Formula & Space group & System & Theory & Remark & Calculated E_gap [eV] & experiment \\
\hline
Hf2Ni2Au & P4/mbm & - & HSE06 & - & 0.00 & - \\
K2BiSbO4 & C2, no. 5 & - & HSE06 & - & 2.69 & - \\
ordered CuAl0.5Ga0.5O2 & R-3m, no. 166 & - & HSE12s & - & 3.26 & CuAl0.5Ga0.5O2 (alloy, R-3m): band gap = 2.84 eV (optical absorption) \\
NbFeIr2 & P4/mmm, no. 123 & - & HSE06 & - & 0.00 & - \\
ZrSeS & P-4m2, no. 115 & - & WC & doubtful: the gap is so narrow that the bands may be crossed or inverted & 0.05 & ZrSeS (alloy, P-3m1): band gap = 1.32 eV (optical absorption) \\
NdTeF & P4/nmm, no. 129 & - & GGA-PBEsol & - & 0.00 & - \\
ordered NaTaSe1.5S0.5 & P3m1, no. 156 & -2% biaxial strain in the (0001) plane & HSE06 & - & 0.88 & - \\
Co5CuAl4 & P4/mmm & at 5 GPa & r²SCAN+rVV10 & - & 0.00 & - \\
AsTe & Fm-3m, no. 225 & -1% uniaxial strain along [001] & HSE06 & - & 0.00 & - \\
Cu2MgCl4 & Ama2, no. 40 & - & PBEsol0 & - & 3.55 & - \\
CrInTe4 & P2/m, no. 10 & -4.5% uniaxial strain along [010], other dimensions held & M06-SX & - & 0.00 & - \\
ordered MgSnP0.5As1.5 & Amm2, no. 38 & - & PBEsol+D3(BJ) & - & 0.00 & - \\
Cs2SiF6 & Fm-3m, no. 225 & on the lattice of Cs2GeF6 & HISS & - & 10.28 & - \\
ordered Hf0.25Zr0.25Ti0.5NbGe & Amm2, no. 38 & - & vdW-DF2 & - & 0.00 & - \\
YI3 & P6_3/m, no. 176 & on the lattice of NpI3 & r²SCAN & - & 2.55 & - \\
Ba3N & Cmme, no. 67 & - & HSEsol+SOC & - & 0.00 & Ba3N (P63/mcm): band gap = 0 eV (metallic, no gap) \\
C6Cl2N2S4 & P2_1/c, no. 14 & - & r²SCAN+D3(BJ) & - & 0.88 & - \\
SnMoSe4 & P2/m, no. 10 & - & LDA & - & 0.00 & - \\
Cu2GeTe3 & Cm, no. 8 & Cm order & HSE06 & - & 0.00 & - \\
ordered PbS0.75Te0.25 & C2/m, no. 12 & - & BLYP & - & 0.71 & - \\
BaPd2O4 & P21/m & - & HSE06 & - & 2.24 & - \\
KBi2NbO6 & R3, no. 146 & - & HSE06 & - & 4.17 & - \\
BeHg5S4Te2 & P3m1, no. 156 & on the lattice of BeCd5S4Te2 & HSE06 & - & 0.00 & - \\
Sc2ZrPd & P4/mmm & +0.5% biaxial strain in the (001) plane & TASK & - & 0.00 & - \\
BeZnSiGeAs4 & C2, no. 5 & C2 order & HSE06 & - & 1.46 & - \\
Ba2Pd2Ag & C2/c & on the lattice of Sr2Pd2Ag & HSE12 & - & 0.00 & - \\
NbV3 & P4/nmm, no. 129 & on the lattice of HfV3 & AM05 & - & 0.00 & - \\
Pb2ScTaO6 & P4/mmm, no. 123 & - & PBEsol0 & - & 3.81 & - \\
SiO2 & P6222 & +1.2% uniaxial strain along [0001] & evGW@r²SCAN & - & 9.72 & unstrained SiO2 (amorphous, fused silica): band gap = 9.0 eV (298 K) \\
ordered Cd0.2Zn0.8S0.4Te0.6 & Cm, no. 8 & - & AM05 & - & 1.05 & - \\
PdCuSn6 & R-3, no. 148 & on the lattice of PdAuSn6 & HSE12 & - & 0.00 & - \\
YIr2Zn3 & P6/mmm, no. 191 & - & r²SCAN & - & 0.00 & - \\